Computed values

Formula & Space group & lab value & Functional & Static dielectric constant ε$_0$ \\
\hline
Cu$_2$BeSiTe$_4$ & I$\bar{4}$2m, tetragonal & - & r2SCAN+rVV10 & 11.9 \\
InSe (indium monoselenide) & R3m, rhombohedral & static permittivity 10.9 (in the basal plane) & HSE06+D3 & 9.7 \\
CaLaFeSbO6 & P1 & - & r2SCAN+U, with HSE06's ε∞ & 17.5 \\
Ca$_3$In$_2$O$_6$ & Pmc2$_1$, orthorhombic & - & r2SCANh & 14.7 \\
ordered Mg$_{0.25}$Zn$_{0.75}$S & P$\bar{4}$3m, cubic & - & HSEsol & 7.7 \\
Ba$_3$La$_4$O$_9$ & R3, rhombohedral & - & HSE06 & 30.3 \\
orthorhombic Y$_2$TiO$_5$ & Pnma, orthorhombic & - & r2SCAN+rVV10 & 14.5 \\
Ba3SrMg2Te2O12 & R3m & - & r2SCAN & 15.4 \\
LaMo$_2$O$_6$ & P2$_1$, monoclinic & - & r2SCAN+U, with HSE06's ε∞ & 24.2 \\
DyFeO3 & Pnma & static permittivity 24.2 (along b, 2 K, LCR meter at 27 kHz) & r2SCAN+U, with HSE06's ε∞ & 23.5 \\
orthorhombic Nd$_2$TiO$_5$ & - & - & r2SCANh & 16.2 \\
ThNBr & P4/nmm & - & r2SCAN & 20.1 \\